## Li2In2GeS6 in Cc
PBE results
E_f: -0.8 eV per atom

## BaCuSeF in P4/nmm
vdW-DF-cx results
atomic volume: 20 A^3/atom

## CsTa3O6(SeO3)2 in P-3m1
PBE results
a-axis length: 5.592 Å
cell parameter along the c axis: 10.998 Å
measured: a = 5.515, c = 10.571 Å (293 K, diffraction)

## BiTaO4 in Pnna
r2SCAN+rVV10 results
crystal cohesive energy: 6.19 eV per atom

## 3C-SiC in F-43m
B3LYP results
remark: of the electrons alone, at long wavelengths
index of refraction: 2.49
birefringence δ: 0.000
measured: refractive index 2.55 (3C); SiC (hexagonal (synthetic moissanite), P63mc): size of the birefringence 0.043 (single crystal, at 589 nm)

## BaMgF4 in Cmc21
PBEsol results
atomic volume: 14 A^3/atom
measured: volume 14.50 Å³/atom (200 K, diffraction)

## C14 HfAl2 in P63/mmc
r2SCAN+D4 results
a-axis length: 5.221 Å
cell parameter along the c axis: 8.625 Å
measured: a = 5.25, c = 8.68 Å

## Cs2AgF4 in Cmce
r2SCAN0 results
E_f: -2.3 eV per atom

## Sm2O3 in C2/m
HSEsol results
a-axis length: 14.073 Å
b-axis lattice constant: 3.585 Å
cell parameter along the c axis: 8.773 Å
β angle: 99.83 degrees
measured: a = 14.16, b = 3.621, c = 8.84 Å (powder X-ray diffraction, on the paper's own axes)

## ScSI in Pmmn, on the r2SCAN+rVV10 structure
r2SCAN0 results
theoretical minimum direct band gap: 3.67 eV

## K4Nb6O17 in Pna21
rVV10 results
atomic volume: 16 A^3/atom
measured: volume 15.55 Å³/atom (diffraction)

## cubic Mg2Ge
r2SCANh results
G_iso: 51.0 GPa
isotropic Young's modulus: 118 GPa
aggregate Poisson's ratio: 0.156
elastic constant C11: 127 GPa
elastic constant C12: 22.0 GPa
elastic constant C13: 22.0 GPa
measured: shear modulus 46.9 GPa (single crystal, isotropic average of measured single-crystal elastic constants), C11 118 GPa (single crystal, 298 K, adiabatic), C12 23 GPa (sound velocities)

## BeTe in F-43m
PBE+D3 results
atomic volume: 22 A^3/atom

## Sr2(VO)3(SeO3)5 in Pnma
r2SCAN+D4 results
E_f: -1.9 eV per atom

## eta-TiNi3 in P63/mmc
optB88-vdW results
G_iso: 96.2 GPa
isotropic Young's modulus: 248 GPa
aggregate Poisson's ratio: 0.290
elastic constant C11: 336 GPa
elastic constant C12: 135 GPa
elastic constant C13: 117 GPa

## scheelite ZrGeO4
rVV10 results
G_iso: 86.6 GPa
isotropic Young's modulus: 227 GPa
aggregate Poisson's ratio: 0.314
elastic constant C11: 375 GPa
elastic constant C12: 159 GPa
elastic constant C13: 125 GPa

## inverse spinel CoFe2O4 in Imma
r2SCAN+U, at 300 K with vibrations results
atomic volume: 11 A^3/atom

## Bi2CdS4 in C2/m
SCAN results
atomic volume: 25 A^3/atom

## CsB3O5 in P212121
revTPSS results
atomic volume: 14 A^3/atom
measured: volume 13.49 Å³/atom (diffraction)

## SbAs in R3m
r2SCAN+rVV10 results
atomic volume: 26 A^3/atom
measured: SbAs (R-3m): volume 25.35 Å³/atom (diffraction)

## Sc5Pb3 in P63/mcm
vdW-DF-cx results
net magnetization: 0.0 Bohr magnetons per atom

## Re2Al in I4/mmm
HSE06 results
E_f: -0.3 eV per atom

## ZnSc2S4 in Fd-3m, geometry: r2SCAN
r2SCAN0 results
theoretical minimum direct band gap: 2.51 eV
measured: optical gap 2.1 eV (at 300 K, by optical measurement)

## Gd5Si3 in P63/mcm
PET-OMATPES (a learned potential that was trained on r2SCAN), at its own relaxed structure and not DFT's results
atomic volume: 25 A^3/atom
measured: volume 25.19 Å³/atom (diffraction)